ZnHgSe$_{2}$ in Pmc2$_{1}$ by DFT (r2SCAN) → electron effective mass m* 0.05 m_e
Ga$_{2}$TeSe in P-6m2 by DFT (LDA) → atomic volume 26.0 Å³/atom
Ga$_{3}$InNP$_{2}$As in Pmm2 by DFT (r2SCAN) → mean shortest distance from Ga to any other atom 2.089 Å
L10 PtFe in P4/mmm by WC → net spin moment 1.63 Bohr magnetons per atom; vs measured: net moment = 1.7 μB/atom
La2Se3 in C2/m by ωB97X → calculated band gap E$_{g}$ 6.87 eV; vs measured: La2Se3 (I-43d): band gap = 2.3 eV
Ag$_{2}$Hf in P6/mmm by DFT-PBEsol → directionally averaged resistivity–mean free path product 10.58 10⁻¹⁶ Ω m², ab-plane ρ × λ 12.58 10⁻¹⁶ Ω m², ρ$_{0}$ × λ (∥ c) 8.032 10⁻¹⁶ Ω m², polycrystalline Poisson's ratio ν (Hill average) 0.334, polycrystalline P-wave velocity 3.997 km s⁻¹, v$_{t}$ (polycrystal) 1.997 km s⁻¹
Nb$_{2}$ZrN in P4/nmm by DFT (r2SCAN) → calculated band gap E$_{g}$ 0.00 eV
AlB$_{2}$N$_{3}$ in P-4m2 by OFR2 → calculated minimum direct energy gap 3.433 eV
Mg2CuAlSe4 in I-42m by PBEsol+D3 → atomic volume 23.5 Å³/atom
Mo2Ta2C3 in C2/m by PET-OMat-S (machine-learned potential) → lowest zone-centre optic mode frequency (negative when imaginary) 125.9 cm^-1
AgCuAu$_{2}$Ba$_{4}$As$_{4}$ in Imm2 by optB86b-vdW (remark: doubtful: it includes the strain energy of another functional's geometry) → enthalpy of mixing ΔH$_{mix}$ from the P-6m2 end members Ba$_{2}$AuCuAs$_{2}$ and Ba$_{2}$AuAgAs$_{2}$ -2.337 meV/atom
LiKSe in P-6m2 by DSH → calculated minimum direct energy gap 4.147 eV
Pb$_{5}$S$_{4}$Se in C2/m, at the lattice parameters of Ca$_{5}$S$_{4}$Se by DFT (r2SCAN) (remark: without LO-TO splitting) → top zone-centre optical mode 258 cm^-1
W in P6/mmm by hybrid DFT (HSE06) → atomic volume 16.2 Å³/atom; vs measured: W (Im-3m): volume = 15.85 Å³/atom (298 K, diffraction)
Y$_{2}$O$_{2}$Se in P-3m1, +2.4% biaxial strain parallel to (0001) by DFT-PBEsol → strain energy per atom 12.66 meV/atom, ⟨σ$_{∥}$⟩ (tension positive) 4.902 GPa
ZnSnPb$_{2}$Se$_{4}$ in Pm by MACE-MPA-0 (machine-learned potential) → atomic volume 32.8 Å³/atom
BaGa2Se2Te2 in Cccm by GLLB-SC → calculated band gap E$_{g}$ 2.06 eV
AlCuTa in P-62m by hybrid DFT (HSE06) → calculated band gap E$_{g}$ 0.00 eV
LiNaK$_{2}$Se$_{2}$ in P-4m2 by DFT-PBEsol → calculated band gap E$_{g}$ 2.28 eV
Sn$_{2}$ZrHf$_{3}$ in P-4m2, -1% biaxial strain parallel to (001) by DFT (r2SCAN) → lowest zone-centre optic mode frequency (negative when imaginary) 63.67 cm^-1
GeC in P-6m2, -2% biaxial strain parallel to (0001) by DFT (r2SCAN) → strain along the (0001) plane normal 0.343 %
Ga in R-3m, pressure: 3 GPa by hybrid DFT (HSE06) → calculated band gap E$_{g}$ 0.00 eV; vs measured: Ga (phase not stated) at ambient pressure: band gap = 0 eV (a metal, no gap)
B1 ZrN, -3% [111] uniaxial strain by PET-OMAD-S (machine-learned potential) → strain energy per atom 8.695 meV/atom, σ (uniaxial, tension positive) -7.653 GPa
AuCs$_{4}$Br$_{3}$ in Cmmm by DFT (r2SCAN) → atomic volume 48.8 Å³/atom